Calculated properties

Formula  Symmetry  Case  Functional  Remark  Result  experiment
Sc2InAl2N5  Imm2  neutral Sc vacancy (site 2 of 2), 50-atom cell  DFT-HSE06  -  theoretical maximum gap around the Fermi energy 2.766 eV; theoretical energy gap between occupied and unoccupied states 0.000 eV  -
GaInP2  P1, triclinic  Fe_{Ga} defect (site 1 of 2), 1 in 8  DFT-HSE06  -  theoretical maximum gap around the Fermi energy 1.409 eV; theoretical energy gap between occupied and unoccupied states 1.409 eV; net spin magnetization integrated over the cell 5 Bohr magnetons; largest single-site spin moment (m_max) 3.712 Bohr magnetons  undoped GaInP2 (alloy, F-43m): band gap 1.9 eV (295 K)
AuCsH3  I4/mmm, tetragonal  Ba_{Cs} defect, 1 in 6  TASK  -  theoretical maximum gap around the Fermi energy 2.924 eV; theoretical energy gap between occupied and unoccupied states 0.000 eV  -
Al2O3  Pbcn, orthorhombic  Ir_{Al} defect, 1 in 16  HISS  -  theoretical maximum gap around the Fermi energy 6.273 eV; theoretical energy gap between occupied and unoccupied states 6.273 eV  undoped Al2O3 (phase not stated): band gap 9.0 eV
2H-AlCuO2  -  -  DFT (LDA)  -  theoretical maximum gap around the Fermi energy 2.007 eV; theoretical energy gap between occupied and unoccupied states 2.007 eV  -
BiISe  P21/m, monoclinic  -  HSE06+D3(BJ)  -  theoretical maximum gap around the Fermi energy 1.901 eV; theoretical energy gap between occupied and unoccupied states 1.901 eV  BiISe (Pnma): band gap 1.29 eV (powder, diffuse reflectance)
HfPt2S6  R-3, rhombohedral  -  optB88-vdW  -  theoretical maximum gap around the Fermi energy 1.232 eV; theoretical energy gap between occupied and unoccupied states 1.232 eV  -
monoclinic Y2O3  C2/m  Se substituting for O (site 5 of 5), 1 in 18  r2SCAN50  -  theoretical maximum gap around the Fermi energy 7.941 eV; theoretical energy gap between occupied and unoccupied states 7.941 eV  undoped Y2O3 (Ia-3): optical gap 5.61 eV (polycrystal, Tauc analysis of the UV absorption edge)
As3CsMg2Zn2  P-4m2, tetragonal  neutral Ar_{i} defect, 32-atom cell  GAM  -  theoretical maximum gap around the Fermi energy 1.053 eV; theoretical energy gap between occupied and unoccupied states 1.053 eV  -
GeS2  Pc  B substituting for Ge (site 5 of 6), 1 in 12  DFT-HSE06  -  theoretical maximum gap around the Fermi energy 2.571 eV; theoretical energy gap between occupied and unoccupied states 0.544 eV; net spin magnetization integrated over the cell 1 Bohr magnetons; largest single-site spin moment (m_max) 0.241 Bohr magnetons  undoped GeS2 (amorphous, glass): optical gap 3.2 eV (approximate)
InN3Sc2  Pmmm, orthorhombic  neutral V_{In} defect, 24-atom cell  DFT-HSE06  doubtful: the moment doesn't fit the electron count, so bands are partly filled on this k-mesh  theoretical maximum gap around the Fermi energy 0.718 eV; theoretical energy gap between occupied and unoccupied states 0.000 eV; net spin magnetization integrated over the cell 2.5 Bohr magnetons; largest single-site spin moment (m_max) 0.426 Bohr magnetons  -
InGaSe3  C2/m  Hg substituting for Ga, 1 in 6  OFR2  doubtful: the moment doesn't fit the electron count, so bands are partly filled on this k-mesh  theoretical maximum gap around the Fermi energy 0.529 eV; theoretical energy gap between occupied and unoccupied states 0.000 eV  -
S2Si  P21/c, monoclinic  In_{Si} defect, 6.25% In  HSE06+D3(BJ)  -  theoretical maximum gap around the Fermi energy 3.133 eV; theoretical energy gap between occupied and unoccupied states 0.648 eV; net spin magnetization integrated over the cell 1 Bohr magnetons; largest single-site spin moment (m_max) 0.470 Bohr magnetons  -
stannite-type Cu2GeHgS4  -  Se_{S} defect, 1 in 16  DFT-HSE06  -  theoretical maximum gap around the Fermi energy 1.137 eV; theoretical energy gap between occupied and unoccupied states 1.137 eV  undoped Cu2GeHgS4 (high-temperature orthorhombic, Pmn21): band gap 1.6 eV
Ge2Sr  Pnma, orthorhombic  -  vdW-DF2  -  theoretical maximum gap around the Fermi energy 0.380 eV; theoretical energy gap between occupied and unoccupied states 0.380 eV  -
Al5As8Ga3  Pm, monoclinic  -  CAM-B3LYP  -  theoretical maximum gap around the Fermi energy 4.539 eV; theoretical energy gap between occupied and unoccupied states 4.539 eV  -
AgAsSe4Tl2  P1, triclinic  -  DFT-PBEsol  -  theoretical maximum gap around the Fermi energy 0.861 eV; theoretical energy gap between occupied and unoccupied states 0.861 eV  -
HfGeO4  I41/a  As substituting for O, 1 in 16  DFT-HSE06  -  theoretical maximum gap around the Fermi energy 1.705 eV; theoretical energy gap between occupied and unoccupied states 1.076 eV; net spin magnetization integrated over the cell 1 Bohr magnetons; largest single-site spin moment (m_max) 0.196 Bohr magnetons  -
CdO3SnZn  P21/m, monoclinic  Cu_{Zn} defect, 1 in 4  HSE06+D3(BJ)  -  theoretical maximum gap around the Fermi energy 1.744 eV; theoretical energy gap between occupied and unoccupied states 1.744 eV; net spin magnetization integrated over the cell 1 Bohr magnetons; largest single-site spin moment (m_max) 0.703 Bohr magnetons  -
BiS2  C2/m, monoclinic  -  HSE06+D3(BJ)  -  theoretical maximum gap around the Fermi energy 1.710 eV; theoretical energy gap between occupied and unoccupied states 1.710 eV  optical gap 1.1 eV (at an unstated temperature, by UV-Vis-NIR spectroscopy)
stannite-type Cu2HgSiTe4  -  -  TPSSh  -  theoretical maximum gap around the Fermi energy 0.650 eV; theoretical energy gap between occupied and unoccupied states 0.650 eV  -
C4GeSi4Sn  I-4, tetragonal  -  DFT-PBEsol  -  theoretical maximum gap around the Fermi energy 0.944 eV; theoretical energy gap between occupied and unoccupied states 0.944 eV  -
SrCdSbBr  R-3m  Se substituting for Sb, 1 in 8  HSE06+D3(BJ)  doubtful  theoretical maximum gap around the Fermi energy 0.638 eV; net spin magnetization integrated over the cell 0.000 Bohr magnetons; largest single-site spin moment (m_max) 0.000 Bohr magnetons  -
S2Ti  I4/m, tetragonal  -  DFT-HSE06  -  theoretical maximum gap around the Fermi energy 1.003 eV; theoretical energy gap between occupied and unoccupied states 1.003 eV  S2Ti (C6 (CdI2 type), P-3m1): optical gap 0.7 eV (298 K, near-stoichiometric, slightly Ti-rich)
Al2Ga3InN6  C2, monoclinic  -  DFT-r2SCAN  -  theoretical maximum gap around the Fermi energy 2.289 eV; theoretical energy gap between occupied and unoccupied states 2.289 eV  -
Bi2Ge3O9  P63/m, hexagonal  Mg_{Bi} defect, 1 in 4  DFT-HSE06  -  theoretical maximum gap around the Fermi energy 4.168 eV; theoretical energy gap between occupied and unoccupied states 0.363 eV; largest single-site spin moment (m_max) 0.153 Bohr magnetons  -
Ga8P6AsSb  Amm2  -  SCAN+rVV10  -  theoretical maximum gap around the Fermi energy 0.976 eV; theoretical energy gap between occupied and unoccupied states 0.976 eV  -
GeLi4Mg2Si  Cmm2, orthorhombic  P_{Si} defect, 1 in 4  r2SCAN0  doubtful  theoretical maximum gap around the Fermi energy 0.486 eV; theoretical energy gap between occupied and unoccupied states 0.000 eV; net spin magnetization integrated over the cell 0.000 Bohr magnetons; largest single-site spin moment (m_max) 0.000 Bohr magnetons  -
Cd4P7Te  P1, triclinic  close pair  r2SCAN+rVV10  -  theoretical maximum gap around the Fermi energy 1.148 eV; theoretical energy gap between occupied and unoccupied states 1.148 eV  -
MgCdZn2Te4  R3m  -  HISS  -  theoretical maximum gap around the Fermi energy 2.174 eV; theoretical energy gap between occupied and unoccupied states 2.174 eV  -
Cs2F4O2Os  I4/mmm, tetragonal  N_{O} defect, 1 in 8  DFT-HSE06  doubtful  theoretical maximum gap around the Fermi energy 2.229 eV  -
Pb2CdS2Se  I4/mmm  -  GAM  -  theoretical maximum gap around the Fermi energy 0.378 eV; theoretical energy gap between occupied and unoccupied states 0.378 eV  -